DFT results

Crystal & Space group & Case & lab value & Functional & Remark & Result \\
\hline
Pt$_3$W & I4/mmm, tetragonal & - & - & RPBE & - & mean density of states in a window of roughly ±0.2 eV centred on E$_F$ 0.710 states/eV per atom; mean Fermi velocity ⟨v$_F$⟩ 4.104 10⁵ m/s \\
Hg$_6$STe$_5$ & Cm, monoclinic & - & - & GGA-PBE & - & mass per unit volume 7.369 g/cc; mean distance to the closest neighbouring atom 2.786 angstrom; unit cell dimension a 17.14 angstrom; b-axis lattice constant 4.637 angstrom; c-axis length 11.04 angstrom; interaxial angle β in the conventional cell 105.8 degrees \\
B2 AlIr & Pm-3m & - & - & optB88-vdW & doubtful: the average over energy may be far from the value at the Fermi level itself, and can even change the other way & mean density of states in a window of roughly ±0.2 eV centred on E$_F$ 0.379 states/eV per atom \\
Ga3Al2AsSb4 & Imm2 & - & - & GGA-PBEsol & - & volume 28 A^3/atom \\
cobalt blue (CoAl$_2$O$_4$) & - & - & ordered moment 2.4 μB (spinel, powder, for Co, 1.6 K, zero-field 59Co NMR with measured hyperfine coupling) & optB88-vdW & not the ground state & highest spin moment of any atom 2.557 μB \\
Ni$_2$Pd$_2$GeSi & P-6, hexagonal & +5.4% shear strain between [0001] and [1-100] & - & GGA-PBE & - & mean distance to the closest neighbouring atom 2.387 angstrom; shortest Ge–neighbor distance in the first coordination shell 2.386 angstrom; maximum distance from Ge to its first-shell neighbors 2.755 angstrom \\
TiHfPb$_2$O$_6$ & P4/mmm, tetragonal & - & - & SCAN & - & calculated smallest direct gap 2.065 eV \\
Ga$_3$In$_3$N$_4$As$_2$ & Cm, monoclinic & +3% biaxial strain in the (001) plane & - & GGA-PBEsol & - & unit cell dimension a 13.86 angstrom; b-axis lattice constant 3.643 angstrom; c-axis length 8.557 angstrom; mass per unit volume 6.028 g/cc; mean distance to the closest neighbouring atom 2.074 angstrom; shortest Ga–neighbor distance in the first coordination shell 1.917 angstrom \\
W$_3$GeSi$_5$ & Fmm2, orthorhombic & -3% uniaxial strain along [001] & - & PBE+SOC & doubtful & mean density of states in a window of roughly ±0.2 eV centred on E$_F$ 0.085 states/eV per atom \\
TaBiCa$_2$O$_6$ & P2$_1$/c, monoclinic & at 16 GPa & - & GGA-PBEsol & - & volume 12 A^3/atom \\
ZrHfCN & P-6m2, hexagonal & -3% biaxial strain in the (0001) plane, other dimensions held & - & GGA-PBE & - & mean distance to the closest neighbouring atom 2.247 angstrom; shortest C–neighbor distance in the first coordination shell 2.228 angstrom; maximum distance from C to its first-shell neighbors 2.298 angstrom \\
TiZrSrBaO$_6$ & Pmm2, orthorhombic & -1.6% uniaxial strain along [001] & - & rigid-ion Morse (force field) & - & volume 13 A^3/atom \\
Be$_3$CdS$_2$Te$_2$ & Cmm2, orthorhombic & - & - & r2SCAN meta-GGA & - & volume 21 A^3/atom \\
Al$_4$Cu$_2$Ni$_3$Ir & P3m1, trigonal & - & - & PET-OMat-S (machine-learned potential) & - & volume 14 A^3/atom \\
AgCoGdB$_2$ & I-4m2, tetragonal & at 16 GPa & - & GGA-PBEsol & - & unit cell dimension a 3.598 angstrom; c-axis length 8.918 angstrom; mass per unit volume 9.946 g/cc; mean distance to the closest neighbouring atom 2.133 angstrom; shortest Ag–neighbor distance in the first coordination shell 2.257 angstrom; maximum distance from Ag to its first-shell neighbors 2.257 angstrom \\
NiFeVSi & I-4m2, tetragonal & - & - & PW91 & - & magnetic moment per atom 0.0 μ_B/atom \\
NiPtCo$_2$Fe$_4$ & C2/m, monoclinic & +1% biaxial strain in the (001) plane & - & GGA-PBE & - & maximum distance from Co to its first-shell neighbors 2.638 angstrom; lattice strain Δd/d$_0$ of the (001) planes -0.687 % \\
Zn$_2$Na & P6/mmm, hexagonal & - & - & PBE+D3(BJ) & - & lowest optical phonon frequency at Γ (imaginary shown as negative) 68.52 cm^-1 \\
InMo$_3$Se$_3$ & P6$_3$/m, hexagonal & - & - & PET-OMAD-S (machine-learned potential) & - & volume 21 A^3/atom \\
sulfur & Pm-3m, cubic & +1% uniaxial strain along [111] & - & vdW-DF-C09 & - & mean density of states in a window of roughly ±0.2 eV centred on E$_F$ 0.461 states/eV per atom; mean Fermi velocity ⟨v$_F$⟩ 14.83 10⁵ m/s \\
GaInSSe & P-6m2, hexagonal & -3% uniaxial strain along [0001], other dimensions held & - & GW (G₀W₀@PBE) & - & calculated electronic band gap 1.2 eV \\
nickel monosilicide & Pmmn, orthorhombic & +1.5% uniaxial strain along [010] & unstrained NiSi (Pnma): band gap 0 eV (a metal, no gap) & GGA-PBE & - & calculated electronic band gap 0.0 eV \\
Sn$_5$C$_4$Ge & R3m, rhombohedral & at 10 GPa & - & MACE-MPA-0 (machine-learned potential) & - & volume 17 A^3/atom \\
WAlN$_2$ & P6$_3$/mmc, hexagonal & - & - & WC & - & mean density of states in a window of roughly ±0.4 eV centred on E$_F$ 0.314 states/eV per atom \\